DFT results

(112̄0)-oriented Cl₆CsSnY surface [P312], 7.2 Å film by HSE06 → computed lowest direct bandgap 4.950 eV
B₃V [C2/m] by mBEEF → computed VBM–CBM gap 0.0 eV
V7Rh [Im-3m], Pt substituting for Rh, 1 in 4 by PBEsol → substitution energy E_sub -0.4 eV
I₆Mg₂V [P3̄1m], nanosheet, 1 layer by r2SCAN → magnetization M 0.3 Bohr magnetons per atom
TaTi₂Zn₆ [P6/mmm], neutral antisite Ta on the Zn sublattice (TaZn), 27-atom cell by HLE17 → density of states within about 0.4 eV of the Fermi energy 0.835 states/eV per atom
O₆SbScSr₂ [C2/m] by r2SCAN → computed width of the largest electronic gap close to EF 4.453 eV, computed E_LUMO − E_HOMO 4.453 eV
AlAs₂Ti₆ [P6̄2m] by PBEsol → density of states within about 0.4 eV of the Fermi energy 0.623 states/eV per atom, isotropic shear modulus μ (Hill approximation) 71.27 GPa, isotropic Young's modulus in the Voigt–Reuss–Hill (VRH) scheme 182.4 GPa, C11 242.1 GPa, C12 99.48 GPa, C13 98.34 GPa
(001)-oriented Cl₄FeK surface [P2₁/c], 9.7 Å film by HSE06 → VBM depth below vacuum 8.6 eV
PtInF6 [P-1], neutral Li interstitial, 32-atom cell, from the pure elements by PET-OMAD-S (machine-learned potential) → formation energy E_f -3.4 eV
(010)-oriented Cs₂F₄O₂Te surface [C2/m], 6.3 Å film by HSE12s → computed lowest direct bandgap 5.688 eV
BaPt₂Sb₂ [C2/m] by r2SCAN → volume per atom 24 Å³ per atom
(112̄0)-oriented In₂O₆SnSr surface [R3̄], 8.3 Å film by r2SCAN → surface energy 1.1 J/m²
Au₄Pd₃Sc₂ [C2/m] by PET-OMAD-S (machine-learned potential) → lowest zone-center optical phonon frequency (negative if imaginary) 70.51 cm-1
Hf₂O₈SiSn [Imm2] by PBEsol → static k value 28
GeO₂Sn [P4/nmm], neutral Sn self-interstitial (Snᵢ), 32-atom cell, from the pure elements by optB88-vdW (remark: doubtful: it includes the strain energy of another functional's geometry) → formation energy E_f 5.6 eV
Al₉Co₂Y₃ [C2/m] by r2SCAN → density of states within about 0.4 eV of the Fermi energy 0.390 states/eV per atom
Mn₃Nb₂Pt [R3̄m], Pd at the Pt position (PdPt), 1 in 4 by r2SCAN → lattice constant a 4.730 Å, c 12.81 Å, average nearest-neighbor distance at the 12-coordinate dopant site 2.666 Å, atomic volume change ΔΩ/Ω0 -0.206 %
Zr6AuAg [I4/mmm], neutral Au vacancy, 32-atom cell by HSE06 → density of states within about 0.4 eV of the Fermi energy 0.682 states/eV per atom
(100)-oriented As₂CuY surface [I4/mmm], 7.7 Å film by GAM → density of states within about 0.2 eV of the Fermi energy 0.367 states/eV per atom
WC-type NNb by r2SCAN → density of states within about 0.4 eV of the Fermi energy 0.122 states/eV per atom
O₆SrTa₂ [C2/m] by HSE06 → computed VBM–CBM gap 5.3 eV [measured: O6SrTa2 (Pnma): band gap 4.4 eV (powder, diffuse-reflection absorption spectroscopy)]
RbLi2InCl6 [R-3] by HSEsol+SOC → computed lowest direct bandgap 5.343 eV, mh* (harmonic average over directions) 1.614 m_0
Cr₅V₃ [Im3̄m], neutral antisite vanadium on the Cr sublattice (next to 8 Cr), 32-atom cell, Cr-rich by HSE06 (remark: doubtful: it includes the strain energy of another functional's geometry) → formation energy E_f -2.6 eV
stannite-type Cu₂HgSnTe₄, Bi at the Sn position (BiSn), 1 in 4 by PBEsol+D3(BJ) (remark: doubtful) → M_tot per cell 0.005 Bohr magnetons, maximum local spin moment 0.000 Bohr magnetons
BaFeNiP₂ [Imm2], Eu at the Ba position (EuBa), 1 in 6 by r2SCAN → density of states within about 0.4 eV of the Fermi energy 0.592 states/eV per atom, spin polarisation in the vicinity of the Fermi level 13.72 %, M_tot per cell 6.944 Bohr magnetons, maximum local spin moment 6.898 Bohr magnetons
CuO₆Ta₂ [Immm], Al at the Cu position (AlCu) (site 2 of 2), 1 in 4 by PBEsol+DMFT → largest long-lived d-shell local moment in the paramagnetic state 0.887 Bohr magnetons, largest instantaneous d-shell magnetic moment 0.963 Bohr magnetons
rhombohedral BaTiO3 [R3m], Si substituting for Ti, 25% Si by DD-RSH-CAM → computed width of the largest electronic gap close to EF 5.793 eV, computed E_LUMO − E_HOMO 5.793 eV [measured: undoped BaTiO3 (perovskite, P4mm): band gap 3.3 eV (approximate)]
InPd₂Y₂ [P4/mbm], Ni at the Pd position (NiPd), 1 in 12 by optPBE-vdW → substitution energy E_sub 0.9 eV
Ge₆Se₈Sn [R3̄], nanosheet, 2 layers by HISS → computed lowest direct bandgap 1.331 eV, mh* (harmonic average over directions) 1.190 m_0
CuFeSb [R3m] by optB88-vdW → density of states within about 0.4 eV of the Fermi energy 0.620 states/eV per atom, spin polarisation in the vicinity of the Fermi level -15.65 %, maximum local spin moment 2.575 Bohr magnetons [measured: CuFeSb (P4/nmm): ordered moment 1.5 μB (for Fe, neutron powder diffraction)]
(100)-oriented F₄La₂S₂Sr surface [I4/mmm], 4.0 Å film by HSE06 → surface energy 0.5 J/m²
O₄RhScZn [Imma], Ru at the Rh position (RuRh), 1 in 4 by r²SCAN+rVV10 → substitution energy E_sub 0.3 eV